Formula & Space group & Method & Result & observed \\
\hline
Ge$_2$H & R$\bar{3}$m & HSE06+D3 & computed least direct gap 1.38 eV; density 4.51 g/cm³ & - \\
LiBiTe$_2$ & R$\bar{3}$m & HSE06 & computed least direct gap 1.60 eV & - \\
LaMg$_2$I$_7$ & Cmcm & HSE06+D3 & computed least direct gap 2.78 eV; computed band gap with spin-orbit coupling 2.29 eV; density 5.15 g/cm³; energy above competing phases 21 meV/atom & - \\
WB$_2$O$_6$ & Cm & r2SCAN+rVV10 & computed least direct gap 3.74 eV & - \\
Na$_3$SbSeS$_3$ & R3m & HSE06 & computed least direct gap 2.81 eV & - \\
scheelite-type RbIO$_4$ & - & r²SCAN & computed least direct gap 3.27 eV & - \\
AgBiTeI$_2$ & P3m1 & HSE06 & computed least direct gap 1.09 eV & - \\
NaGaGe$_2$O$_6$ clinopyroxene & - & HSE06 & computed least direct gap 5.05 eV & - \\
LaH$_3$ & Fm$\bar{3}$m & r²SCAN & computed least direct gap 0.27 eV & optical gap 1.87 eV \\
ThTiGeO$_6$ & Cm & HSE06 & computed least direct gap 5.09 eV & - \\
CsNbF$_6$ & R$\bar{3}$ & HSE06 & computed least direct gap 7.69 eV & - \\
IrSi$_3$As$_3$ & Cm & HSE06 & computed least direct gap 2.06 eV & smallest direct gap 1.55 eV (powder, diffuse reflectance) \\